Formula; Symmetry; System; Method; Result; lab value
hexagonal niobium disilicide; -; (10-10) biaxial strain, ε = +3%; PET-OMat-S (machine-learned potential); cell volume per atom 15 Å³ per atom; unstrained NbSi2 (P6222): volume 14.60 Å³/atom (diffraction)
rhombohedral HgSTe3Zn3; R3m, rhombohedral; (0001) biaxial strain, ε = +0.75%; Stillinger-Weber (force field); "energy difference ΔE with respect to the unstrained lattice 0.968 meV/atom; mean in-plane stress σ∥ (positive = tensile) 0.736 GPa"; -